ordered Al0.5In0.5P0.5As0.25Sb0.25 in Pmm2 was studied in PBE, where its density equals 4.273 g/cm³, its mean distance to the nearest neighbour equals 2.514 Å, its lattice constant a equals 4.230 Å, its lattice constant b equals 8.362 Å, its lattice constant c equals 5.957 Å and its mean distance from In to its 4 nearest neighbours equals 2.655 Å.
Y substituting for Ba in Ba2NbRuO6 in Fm-3m (1 in 8) was studied in r²SCAN, where its net spin moment of the cell equals 2.999 μB and its largest spin moment on one atom equals 0.536 μB.
SnSi2 in I41/amd was studied in PBE0, where its computed smallest direct gap equals 1.317 eV.
Co replacing Pt (site 3 of 4) in ordered PtGe0.25Si0.75 in Pm (1 in 16) was studied in PBEsol, where its density of states within about 0.4 eV of the Fermi level equals 0.264 states/eV per atom.
Within PBE, the Ru-Cu compound RuCu in R-3m is found to have a volume of 13 Å³/atom.
Within PBE+D3(BJ), an isolated sheet of titanium vanadium sulfide (TiVS4) in P2/m (1 layer) is found to have a density of states within about 0.2 eV of the Fermi level of 0.560 states/eV per atom.
ordered Cd0.25Zn0.75Se in P-43m was studied in PBE, where its formation energy equals -0.7 eV/atom.
Within PBEsol, a neutral vacant P site in ordered Ga0.5Al0.5P in P-4m2 (32-atom cell) is found to have a computed gap between filled and empty levels of 0.000 eV.
As replacing Te (site 3 of 3) in ordered MoSe0.5Te1.5 in P3m1 (16.7% As) was studied in optB88-vdW, where its computed gap between filled and empty levels equals 0.000 eV.
ordered AgBr0.25Cl0.75 in P-43m was studied in r²SCAN, where its formation energy equals -0.6 eV/atom.
Within r²SCAN, Nb replacing Ti in delta-titanium hydride in Fm-3m (1 in 8) (remark: doubtful: the average over energy may be far from the value at the Fermi level itself, and can even change the other way) is found to have a density of states within about 0.4 eV of the Fermi level of 0.444 states/eV per atom.
Within PBE, a neutral Bi-on-Te antisite in a sheet of Bi2SeTe2 (35-atom cell) is found to have a height between the outermost atoms of 7.544 Å, a mean outward shift of the defect site's first shell of neighbours of -0.094 Å and a largest shift of a host atom of 0.094 Å.
Within MACE-MPA-0 (machine-learned potential), a nickel monosilicide(001) slab in Pmmn (9.4 Å film) (remark: doubtful) is found to have a surface energy of 1.9 J/m2.
Within PBEsol, a rock salt rubidium bromide(110) slab in Fm-3m (4.8 Å film) is found to have an ionization potential of 5.7 eV.
The (001) surface of TaB in Cmcm (6.3 Å film) was studied in PBEsol, where its surface energy equals 3.8 J/m2.
Within PBE, the (001) surface of RuFe2 in Fmmm (12.4 Å film) is found to have a surface energy of 2.5 J/m2.
In the lab, the (001) surface of Mo (Im-3m) shows a work function of 4.53 eV (bcc, single crystal, (001) face). a bcc molybdenum(001) slab (9.4 Å film) was studied in r²SCAN, where its work function equals 3.8 eV.
Within HSEsol, an isolated sheet of ordered Sb2Se0.5Te2.5 in C2/m (1 layer) is found to have a computed smallest direct gap of 1.169 eV.
a ruthenium dioxide(001) slab in P42/mnm (7.7 Å film) was studied in RPBE, where its density of states within about 0.2 eV of the Fermi level equals 0.491 states/eV per atom.
In experiments on MnWO4 (P2/c), a = 4.83, b = 5.76, c = 4.998 Å (300 K, neutron powder diffraction, on the paper's own axes) and the density is 7.12 g/cm³ (huebnerite). Within PBEsol, wolframite-type manganese tungstate is found to have a lattice constant a of 4.733 Å, a lattice constant b of 5.712 Å, a lattice constant c of 4.983 Å, a density of 7.466 g/cm³, a mean distance to the nearest neighbour of 1.897 Å and a β of the conventional cell of 91.17 °.
The (10-10) facet of Co-Pd compound CoPd in R-3m (3.9 Å film) was studied in PBE, where its magnetic moment equals 1.1 μB/atom.
An isolated sheet of BrCdCl5Ti was studied in AM05, where its ionization potential equals 7.4 eV.
P substituting for S (site 6 of 6) in Cd2ZnS3 in P3m1 (5.56% P) was studied in PBE, where its lattice constant a equals 4.051 Å, its lattice constant c equals 20.20 Å, its mean distance from the doped site to its 4 nearest neighbours equals 2.507 Å and its change in volume per atom equals -0.045 %.
Within PBE, Ba replacing Sr in strontium lanthanum iron oxide (Sr2LaFeO6) in R-3 (1 in 6) is found to have a substitution energy of 0.1 eV.
Within vdW-DF-cx, a (10-10) film of FeSi (about 7 Å thick) (remark: doubtful) is found to have a work function of 4.8 eV.
ordered Sn0.125Ge0.125Si0.75O2 in C2/m was studied in r²SCAN, where its electron effective mass equals 0.44 m_e.
Within revPBE+D3(BJ), the (100) facet of Mg-Ag compound MgAg3 in I4/mmm (4.1 Å film) is found to have a density of states within about 0.2 eV of the Fermi level of 0.374 states/eV per atom.
A neutral Al-on-In antisite (site 1 of 2) in ordered InGa0.5Al0.5O3 in R3 (40-atom cell, from the pure elements) was studied in MACE-MPA-0 (machine-learned potential), where its formation energy equals -2.9 eV.
a monoclinic gallium oxide(100) slab (17.9 Å film) was studied in revPBE (remark: doubtful: it includes the strain energy of another functional's geometry), where its surface energy equals 0.2 J/m2.
ordered InP0.4As0.6 in Cm was studied in PBE, where its computed gap between filled and empty levels equals 0.000 eV.
Within PBE, a thin film exposing the (100) face of Pt-Pd compound Pt2Pd3 (about 8 Å thick ({211} on the underlying cubic axes), with Ni for the outermost Pd) is found to have a computed band gap of 0.0 eV.
Within r²SCAN, a neutral O vacancy (site 2 of 3) in ZrTi3O8 in C222 (36-atom cell, from the pure elements) (remark: doubtful: it includes the strain energy of another functional's geometry) is found to have a formation energy of 5.7 eV.